When Cl<sub>6</sub>CuHoSn (P3) is calculated with HSE06 (remark: 4f levels left out), the computed bandgap is 4.32 eV. When Br<sub>2</sub>CsISn (P4/mbm) is calculated with HSE06, the computed bandgap is 0.83 eV. In experiments on Br2CsISn (alloy, Pm-3m), the band gap is 1.62 eV (diffuse reflectance). When Au<sub>2</sub>K<sub>7</sub>Li<sub>3</sub> (Amm2) is calculated with r2SCAN, the formation energy is -0.14 eV/atom. When CCsNS (Pnma) is calculated with r2SCAN, the highest Γ-point phonon frequency without LO–TO splitting is 2093 cm-1, the Raman shift of the strongest line from 120 to 400 cm⁻¹ is 143 cm-1, the Raman scattering efficiency of the strongest peak in the 120–400 cm⁻¹ range is 215.7 10⁻⁹ per cm and steradian, the total Raman dS/dΩ (non-LO modes, 120–400 cm⁻¹) is 320.0 10⁻⁹ per cm and steradian and the area of the most intense Raman band in the 120–400 cm⁻¹ range as a percentage of the full-spectrum area is 30 %. We ran PBEsol on La2CuZn (Fm-3m) and found that its theoretical density is 6.98 g/cc and its density of states at the Fermi energy is 1.25 per eV per atom. When F<sub>2</sub>O<sub>5</sub>Sc<sub>2</sub>U (Cmmm) is calculated with HSE06, the computed smallest valence-to-conduction band separation at the same k-point is 4.06 eV. When Sb2Se3 (P63mc) is calculated with r²SCAN+rVV10, the lowest zone-center optical phonon frequency is -51 cm-1 and the highest optical phonon frequency for q → 0 including the nonanalytic term is 246 cm-1. When AuH<sub>3</sub>Mg<sub>3</sub>Pd<sub>2</sub> (Pmmm) is calculated with PBE, the net magnetic moment μ is 0.00 μB/atom. When CdPtTh (P-62m) is calculated with r2SCAN, the V/N is 23.0 Å³ per atom. We ran PBEsol, Reuss's bound at 300 K on IrTe<sub>3</sub>Zr<sub>3</sub> (P6<sub>3</sub>/m) and found that its Reuss lower bound on the bulk modulus at T = 300 K from GGA-PBEsol is 39.6 GPa. We ran PBEsol on CoIn<sub>5</sub>Lu (P4/mmm) and found that its line resistivity at 8 nm linewidth and 300 K (square cross-section) is 26.2 μΩ·cm. When perovskite YGaO3 (Pnma) is calculated with r2SCAN, the high-frequency dielectric constant is 4.20, the lowest zone-center optical phonon frequency is 109 cm-1 and the highest optical phonon frequency for q → 0 including the nonanalytic term is 676 cm-1.